DFT results

| compound | space group | case | method | remark | result | measured |
|---|---|---|---|---|---|---|
| CuPt | #156 | under biaxial strain of +2.25% in the (0001) plane | RPBE | - | density of states within about 0.2 eV of the Fermi level 0.610 states/eV per atom | - |
| Ba$_{3}$O$_{9}$SnTi$_{2}$ | #65 | - | DFT (PBE) | - | calculated smallest direct gap 2.422 eV | - |
| Pb$_{2}$Se$_{3}$Sn | #47 | P = 1.5 GPa | DFT (PBEsol) | - | density of states within about 0.4 eV of the Fermi level 0.401 states/eV per atom | - |
| FeInLi$_{2}$O$_{4}$ | #119 | applied [100]–[001] shear of +1.2% | DFT-LDA | - | net magnetic moment 0.3 μB/atom | - |
| Al$_{2}$C$_{3}$N$_{3}$Ti$_{8}$ | #164 | - | DFT (PBE) | - | density 4.544 g/cm³; mean distance to the nearest neighbour 2.195 Å; lattice constant a 3.043 Å; lattice constant c 23.46 Å; mean distance from the Ti site to its first shell of neighbours 2.131 Å | - |
| CdO | #216 | - | PET-OMat-S (machine-learned potential) | without LO-TO splitting | highest zone-center phonon frequency 315 cm-1 | CdO (rocksalt, Fm-3m): highest zone-centre phonon 262 cm⁻¹ (infrared measurements) |
| Cd$_{2}$MgSSe$_{2}$ | #164 | - | DFT (PBE) | - | hole mass (harmonic mean over directions) 0.400 m_e; shear modulus (Hill average) 33.31 GPa; Young's modulus (Hill average) 85.27 GPa; elastic constant C11 110.3 GPa; elastic constant C12 41.11 GPa | - |
| CdZn4Se5 | I-4m2 | +0.75% shear strain between [110] and [001] | PET-MAD-S 1.6 (machine-learned potential) | - | energy relative to the unstrained cell 0.151 meV/atom; shear stress 0.254 GPa | - |
| Cd$_{4}$SSe$_{3}$ | #221 | under biaxial strain of +2% in the (001) plane | RPBE | - | volume 24 Å³/atom | - |
| tetragonal PbTiO3 | P4mm | - | DFT (r2SCAN) | - | volume 13 Å³/atom | volume 12.62 Å³/atom (298 K, diffraction) |
| C$_{2}$HfN$_{2}$Ta$_{3}$ | #156 | - | MACE-MPA-0 (machine-learned potential) | - | formation energy -0.8 eV/atom | - |
| Fe5Co3 | C2/m | +1.2% biaxial strain in the (001) plane | DFT (PBEsol) | doubtful | energy relative to the unstrained cell 3.604 meV/atom | - |
| InS | #194 | - | DFT-LDA | - | volume 25 Å³/atom | InS (Pnnm): volume 23.29 Å³/atom (diffraction) |
| SbI3 | P63 | -1.2% uniaxial strain along [11-20] | DFT-LDA | doubtful | hole mass (harmonic mean over directions) 0.997 m_e; energy relative to the unstrained cell 0.482 meV/atom; uniaxial stress, positive in tension -0.363 GPa | - |
| B$_{3}$InO$_{6}$ | #5 | at the lattice parameters of BiB$_{3}$O$_{6}$ | DFT (PBE) | - | lowest optical phonon at the zone centre (negative if imaginary) 136.2 cm⁻¹ | - |
| MoN$_{2}$Nb | #25 | - | SevenNet-0 (machine-learned potential) | - | formation energy -0.6 eV/atom | - |
| wurtzite AsIn | #186 | - | DFT (PBEsol) | doubtful | shear modulus (Hill average) 24.46 GPa; Young's modulus (Hill average) 64.06 GPa; elastic constant C11 91.14 GPa; elastic constant C12 45.64 GPa; elastic constant C13 30.73 GPa; elastic constant C33 108.0 GPa | AsIn (F-43m): shear modulus 28 GPa, Young's modulus 74 GPa |
| RbSnBr3 | Pm-3m | +0.5% biaxial strain in the (111) plane | DFT (PBE) | - | hole mass (harmonic mean over directions) 0.065 m_e; energy relative to the unstrained cell 0.128 meV/atom; mean in-plane stress, positive in tension 0.095 GPa | - |
| Br$_{12}$PtRb$_{4}$Ti | #164 | under biaxial strain of -0.8% in the (0001) plane | CHGNet 0.3.0+D3(BJ) (machine-learned potential) | - | volume 30 Å³/atom | - |
| AlAs$_{3}$GaIn | #156 | biaxially strained by -4.5% in the (0001) plane, cell otherwise fixed | AM05 | - | calculated smallest direct gap 0.145 eV | - |
| tetragonal rutile O$_{2}$Sn | - | P = 8 GPa | DFT (PBE) | - | mean electron effective mass 0.15 m_e | O2Sn (P42/mnm) at ambient pressure: electron mass 0.3 m_e (density-of-states) |
| gamma-N$_{5}$P$_{3}$ | - | under biaxial strain of +1.2% in the (001) plane | revTPSS | - | mean electron effective mass 0.76 m_e | - |
| AlB$_{2}$GaN$_{4}$ | #156 | under biaxial strain of +1.5% in the (0001) plane | DFT (PBEsol) | - | strain normal to the (0001) plane -0.423 % | - |
| MoTe$_{2}$ | - | two-dimensional structure, ε$_{yy}$ = +1.6%, other strain components zero, y in-plane and ⊥ shortest lattice vector | CHGNet 0.3.0+D3(BJ) (machine-learned potential) | without LO-TO splitting | highest zone-center phonon frequency 254 cm-1 | - |